{"compound": "orthorhombic strontium hafnate", "space_group": "Cmcm", "system": "same cell size and shape as SrPtO3", "method": "r2SCAN+D3(BJ)-ATM", "calculated E_g [eV]": 3.47, "expt.": "unstrained SrHfO3 (cubic perovskite, Pm-3m): band gap = 6.1 eV"}
{"compound": "monoclinic Au2AgSn intermetallic", "space_group": "Pm", "method": "LDA", "DOS near E_F (about ±0.2 eV) [states/eV per atom]": 0.323, "mean Fermi velocity ⟨v_F⟩ [10⁵ m/s]": 8.964}
{"compound": "Ca2SnGeSe4", "space_group": "P2/m", "system": "-0.75% biaxial strain in the (001) plane", "method": "r2SCAN", "unit-cell parameter a [Å]": 7.183, "b-axis lattice constant [Å]": 4.143, "cell parameter along the c axis [Å]": 7.314, "D_calc [g/cm³]": 4.742, "nearest-neighbor distance averaged over all atoms [Å]": 2.932, "d_min(Ca–first shell) [Å]": 2.921}
{"compound": "orthorhombic Zr5Cr intermetallic", "space_group": "Cmmm", "method": "PBEsol", "remark": "doubtful: it relaxed to a cell whose proportions differ from the given one's by over 8%", "longitudinal wave speed c_L in a polycrystal [km/s]": 4.673, "polycrystalline shear wave velocity [km/s]": 2.239, "elastic-constant Debye temperature T_D [K]": 274.4}
{"compound": "orthorhombic ordered Cd0.5Zn0.5Se", "space_group": "Pmc21", "method": "DD-r2SCANH", "calculated E_g [eV]": 2.23, "expt.": "Cd0.5Zn0.5Se (alloy, F-43m): band gap = 2.1 eV (experimental value quoted from Adachi's 2009 compilation)"}
{"compound": "hexagonal Zr2TiMnAl3 intermetallic", "space_group": "P6mm", "method": "mBEEF", "remark": "doubtful", "E_f [eV atom⁻¹]": -0.37}
{"compound": "orthorhombic Ir3Mg intermetallic", "space_group": "Cmmm", "method": "HSE06", "polycrystalline shear wave velocity [km/s]": 2.924, "elastic-constant Debye temperature T_D [K]": 399.9}
{"compound": "monoclinic PdAg4Sn intermetallic", "space_group": "C2/m", "method": "HSE06", "E_f [eV atom⁻¹]": -0.14}